Simulation summary

r2SCAN run on Ag2OF in #51 finished: enthalpy of formation = -0.6 eV/atom
r2SCAN run on Al2MgGeO6 in #148 finished: enthalpy of formation = -2.8 eV/atom
r2SCAN run on RuIr11 in P-3m1 finished: enthalpy of formation = 0.0 eV/atom
r2SCAN+U run on Ni3CuNaO8 in #194 finished: enthalpy of formation = -0.9 eV/atom
r2SCAN+rVV10 run on Sc2S5 in C2 finished: enthalpy of formation = -1.5 eV/atom
r2SCAN run on TiMn2 in I4/mmm finished: enthalpy of formation = -0.1 eV/atom; vs lab value: TiMn2 (P63/mmc): formation enthalpy = -86.75 kJ/mol (298 K, drop calorimetry)
r2SCAN+rVV10 run on Pb3Se4 in #12 finished: enthalpy of formation = -0.5 eV/atom
r2SCAN+rVV10 run on NbPdS3 in Pmma finished: enthalpy of formation = -0.9 eV/atom
r2SCAN+rVV10 run on molybdenum oxydibromide in #71 finished: enthalpy of formation = -1.2 eV/atom
r2SCAN+U run on SrMnO6S in #2 finished: enthalpy of formation = -2.2 eV/atom
r2SCAN run on Rh4O3 in P-4m2 finished: enthalpy of formation = -0.6 eV/atom
r2SCAN run on Cu2Nb2B in #63 finished: enthalpy of formation = -0.2 eV/atom
r2SCAN run on GeIrF8 in C2/c finished: enthalpy of formation = -2.0 eV/atom
PBEsol run on Ga5CrTi2 in #123 finished: enthalpy of formation = -0.4 eV/atom
r2SCAN run on Pt3Si in Pnma finished: enthalpy of formation = -0.5 eV/atom; vs lab value: Pt3Si (phase not stated): formation enthalpy = -210.9 kJ/mol
r2SCAN run on MnBaSbSe4 in #62 finished: enthalpy of formation = -1.0 eV/atom